Calculations on a (111) slab of double perovskite NdO6RuSr2 with r²SCAN (remark: 4f levels left out) yield an E_vac − E_VBM of 5.0 eV.
With r2SCAN+rVV10, we obtain for a (10-14) slab of O2RbTb (R-3m, no. 166) (remark: 4f levels left out) an E_vac − E_VBM of 3.8 eV.
Calculations on a (0001) slab of As2In2ORb2 (P6_3/mmc, no. 194) with r2SCAN+rVV10 yield an E_vac − E_VBM of 2.1 eV.
With r²SCAN, we obtain for a (10-1) slab of Au3NaO4 (C2/m, no. 12) an E_vac − E_VBM of 5.1 eV.
With r²SCAN, we obtain for the (001) surface of Ruddlesden-Popper Sr2SnO4 (I4/mmm) an E_vac − E_VBM of 4.5 eV.
Calculations on the (01-12) surface of AuScS2 (R-3m) with r²SCAN yield an E_vac − E_VBM of 6.0 eV.
With r²SCAN, we obtain for a (0001) slab of Be2MgP2 (P-3m1, no. 164) an E_vac − E_VBM of 4.8 eV.
Calculations on the (100) surface of β-ZnP2 (P21/c) with r²SCAN yield an E_vac − E_VBM of 4.6 eV.
Calculations on a (112) slab of BaCaTe4 (I422, no. 97) with r²SCAN yield an E_vac − E_VBM of 4.0 eV.
With r²SCAN, we obtain for a (10-11) slab of GaO3Si (P-31m, no. 162) an E_vac − E_VBM of 7.2 eV.
With r2SCAN+rVV10, we obtain for a (11-20) slab of CdHgSSe (R3m, no. 160) an E_vac − E_VBM of 5.8 eV.
Calculations on the (001) surface of CuIn3P2Te2 (P-4m2) with r2SCAN+rVV10 yield an E_vac − E_VBM of 5.7 eV.
With r²SCAN, we obtain for the (010) surface of Cs2PdBi2 (Cmcm) an E_vac − E_VBM of 2.4 eV.
With r²SCAN, we obtain for a (111) slab of GaVO4 (gallium vanadate) (P2/c, no. 13) an E_vac − E_VBM of 8.2 eV.
Calculations on the (010) surface of Cu2CdSiS4 (Pmn21) with r2SCAN+rVV10 yield an E_vac − E_VBM of 5.3 eV.
With r²SCAN, we obtain for a (001) slab of Ba4Hf3O10 (I4/mmm, no. 139) an E_vac − E_VBM of 4.0 eV.
With r2SCAN+rVV10, we obtain for a (010) slab of AlAsIn2S3 (Cm, no. 8) an E_vac − E_VBM of 6.0 eV.
With r2SCAN+rVV10, we obtain for a (11-20) slab of Cd2SeTe2Zn (P3m1, no. 156) an E_vac − E_VBM of 5.6 eV.
Calculations on a (10-10) slab of CsMgI3 (cesium magnesium iodide) (P6_3/mmc, no. 194) with r²SCAN yield an E_vac − E_VBM of 5.5 eV.
Calculations on a (100) slab of Cd2S3Zn (Imm2, no. 44) with r²SCAN yield an E_vac − E_VBM of 6.2 eV.
With r2SCAN+rVV10, we obtain for the (100) surface of SiAsSe (C2/m) an E_vac − E_VBM of 5.0 eV.
Calculations on a (110) slab of CrFeO6Te (P4_2nm, no. 102) with r2SCAN+U yield an E_vac − E_VBM of 7.1 eV.
Calculations on a (110) slab of 3C-aluminum nitride with r2SCAN+rVV10 yield an E_vac − E_VBM of 5.8 eV. When AlN (P63mc) is measured, the ionisation energy is 9.5 eV (air-exposed epitaxial film, unchanged after sputter and anneal, synchrotron ARUPS).
With r2SCAN+rVV10, we obtain for a (111) slab of cubic cesium potassium antimonide an E_vac − E_VBM of 2.0 eV. Measurements on CsK2Sb (Fm-3m) find an ionisation energy of 2.1 eV (film).
Calculations on a (11-2) slab of Ca2O5Te (C2/c, no. 15) with r²SCAN yield an E_vac − E_VBM of 6.5 eV.
With r²SCAN, we obtain for a (210) slab of AlBa3F9 (Pnma, no. 62) an E_vac − E_VBM of 8.0 eV.
Calculations on a (100) slab of pyrite-type N2Si with r2SCAN+rVV10 yield an E_vac − E_VBM of 6.1 eV.
Calculations on the (100) surface of rock-salt BaSe (Fm-3m) with r2SCAN+rVV10 yield an E_vac − E_VBM of 4.5 eV. When BaSe (cubic, Fm-3m) is measured, the ionisation energy is 4.7 eV (298 K, photoelectric threshold).
With r2SCAN+U, we obtain for a (101) slab of Ba2Cr2F11Tl (I4/mmm, no. 139) an E_vac − E_VBM of 5.9 eV.
With r²SCAN, we obtain for a (110) slab of CuNbO3 (C2/m, no. 12) an E_vac − E_VBM of 6.4 eV.
Calculations on the (001) surface of KIO4 (I41/a) with r²SCAN yield an E_vac − E_VBM of 8.2 eV.
With r2SCAN+rVV10, we obtain for the (10-2) surface of InTeS (P21/c) an E_vac − E_VBM of 6.2 eV.